Crystal	Symmetry	Method	Result	observed
Fe₂Cs₄O₃S₂	P3̄m1, #164	r2SCAN+rVV10	theoretical minimum direct energy gap 2.50 eV	-
SrIBr	P4/nmm, #129	HSEsol	theoretical minimum direct energy gap 4.70 eV; theoretical SOC-corrected band gap 4.36 eV; ρ_calc 4.86 g cm⁻³; energy above the convex hull of competing phases 34 meV per atom	SrIBr (Pnma): optical gap = 5.7 eV (78 K)
SrFe₂Se₄O₁₂	P2/m, #10	r2SCAN+U	ρ_calc 4.26 g cm⁻³	-
Ga₃Sc₂	P4/m, #83	DFT-r2SCAN	G-modulus 56 GPa; E 134 GPa	-
Co₂CuS₃	Cc, #9	DFT-r2SCAN	volume per atom 17.8 Å³ per atom	-
Ni₃CoMg₂	R3̄m, #166	DFT-r2SCAN	volume per atom 13.0 Å³ per atom	-
Sc3IrC4	C2/m	DFT-PBE	E_f -0.51 eV/atom	-
CrMg₄AsSe₃	P4/nmm, #129	r2SCAN+rVV10	theoretical electronic band gap 0.16 eV	-
FeMn₂O₄	Fd3̄m, #227	DFT-r2SCAN	maximum local magnetic moment 3.65 Bohr magnetons; saturation magnetization 0.62 T; abs((N_↑ − N_↓)/(N_↑ + N_↓)) at EF 100 %; energy of the lowest non-ferromagnetic order relative to the ferromagnetic state -302 meV per magnetic atom	FeMn2O4 (spinel): saturation moment per atom = 0.221 μB
Ni₃S₂	R32, #155	DFT-r2SCAN	magnetic moment per atom 0.00 μB per atom	-
SnNiLa₄Sb₃	Immm, #71	DFT-r2SCAN	maximum local magnetic moment 0.51 Bohr magnetons; saturation magnetization 0.00 T; abs((N_↑ − N_↓)/(N_↑ + N_↓)) at EF 0.0 %; energy of the lowest non-ferromagnetic order relative to the ferromagnetic state -5 meV per magnetic atom	-
MnLiAs	Pnma, #62	DFT-HSE06	theoretical minimum direct energy gap 1.68 eV	-
CrAgNaO₄	I4̄, #82	DFT-PBE	volume per atom 18.0 Å³ per atom	-
PtPdBr₄	R3̄, #148	HSE06+D3	magnetic moment per atom 0.00 μB per atom	-
K2NiF4-type CoK₂F₄	-	r2SCAN+U fit to orders	magnon bandwidth W from a fit to the energies of magnetic configurations 24 meV; Weiss temperature θ from a fit to spin-configuration energies -143 K; magnon velocity from energy mapping 10.4 km s⁻¹; mean-field Néel temperature T_N from energy mapping 138 K	-
V₂NaKO₆	C2/c, #15	DFT-PBE	volume per atom 15.8 Å³ per atom	volume = 15.07 Å³/atom (296 K, diffraction)
Tl₃PS₄	R3m, #160	DFT-r2SCAN	ρ_calc 6.08 g cm⁻³; E_coh 3.18 eV/atom	Tl3PS4 (K3PS4 type, Pnma): density = 6.04 g/cm³ (X-ray density, X-ray diffraction)
MgCdSiS4	I-4	r2SCAN+rVV10	E_f -1.01 eV/atom	-
BeSiO₃	Ibam, #72	G0W0 with the Bethe-Salpeter equation (from r2SCAN)	lowest zero-momentum exciton energy EX (G0W0/BSE) 8.53 eV; theoretical electron–hole binding energy counted in the optical gap E_opt 0.95 eV	-
Al₅Pt₈Pd₂Sc₅	I4/m, #87	DFT-PBE	volume per atom 16.3 Å³ per atom	-
Na3BeAlSi2O8	P21212	DFT-r2SCAN	volume per atom 11.9 Å³ per atom	-
ClOF₃	P2₁2₁2₁, #19	r2SCAN+rVV10	E_f -0.59 eV/atom	-
PbGeTeS	P2₁/m, #11	DFT-PBE	ρ_calc 6.57 g cm⁻³; energy above the convex hull of competing phases 39 meV per atom; E_coh 3.34 eV/atom	-
CuK₂Sb	Cmcm, #63	DFT-PBE	volume per atom 33.4 Å³ per atom	-
Pm6O8(O2)	C2/m	DFT-r2SCAN	ρ_calc 7.13 g cm⁻³; energy above the convex hull of competing phases 86 meV per atom	-
AgBiTe2	P63mc	r2SCAN+rVV10	magnetic moment per atom 0.00 μB per atom	-
Sn₂MnTe₂I₂	R3̄m, #166	r2SCAN+rVV10	magnetic moment per atom 0.00 μB per atom	-
TiBa₃Te₅	P6₃/mcm, #193	DFT-PBE	ρ_calc 5.96 g cm⁻³; energy above the convex hull of competing phases 75 meV per atom; E_coh 3.93 eV/atom; density of states at the Fermi level 0.48 per eV per atom	-
Fe₂BiAcO₆	R3, #146	DFT-HSE06	theoretical minimum direct energy gap 3.56 eV	-
Ba₄K₂S₅	P2/m, #10	r2SCAN+rVV10	volume per atom 35.9 Å³ per atom	-
As₆Br₆O₄Se₂	C2, #5	DFT-HSE06	theoretical electronic band gap 3.16 eV	-
β-Fe2O(PO4)	I41/amd	DFT-r2SCAN	volume per atom 11.2 Å³ per atom	volume = 11.13 Å³/atom (17 K, diffraction)